Calculations on AlZn3Sr2 in Fmmm, orthorhombic with r2SCAN yield a volume of 25.7 Å³ per atom. With r2SCAN, we obtain for WV14Nb in Cmmm, orthorhombic a volume of 13.9 Å³ per atom. With r2SCAN, we obtain for PdCaTe in P-6m2, hexagonal a volume of 24.5 Å³ per atom. Calculations on TlPuGe2Br8 in P-1 with r2SCAN+rVV10 yield a volume of 34.1 Å³ per atom. Calculations on CuSe2O5 in Pbcn, orthorhombic with r2SCAN+U yield a volume of 13.2 Å³ per atom. When CuSe2O5 (C2/c) is measured, the volume is 13.97 Å³/atom (292 K, diffraction). Calculations on Ru2Y2Si in C2/c, monoclinic with r2SCAN yield a volume of 19.6 Å³ per atom. Calculations on SnCu2Pd5 in I4/mmm, tetragonal with r2SCAN yield a volume of 14.8 Å³ per atom. Calculations on PdCeRa2O6 in Fm-3m, cubic with r2SCAN yield a volume of 15.3 Å³ per atom. With r2SCAN, we obtain for Pd3MgK2F12 in C2/m, monoclinic a volume of 16.7 Å³ per atom. Calculations on Cs2ZnGe2O6 in C2221 with r2SCAN yield a volume of 17.5 Å³ per atom. With r2SCAN+rVV10, we obtain for TaTlPS5 in C2/m, monoclinic a volume of 24.3 Å³ per atom. With r2SCAN+rVV10, we obtain for AgCeI4 in P2/m, monoclinic a volume of 38.6 Å³ per atom. With r2SCAN, we obtain for CaPdAuBi in F-43m a volume of 21.7 Å³ per atom. Calculations on Ti2BaTeO8 in C2/m, monoclinic with r2SCAN yield a volume of 16.0 Å³ per atom. Calculations on SrAgP2O7 in P21/c with r2SCAN yield a volume of 13.3 Å³ per atom. With r2SCAN, we obtain for RuTiAs in P-62m, hexagonal a volume of 14.9 Å³ per atom.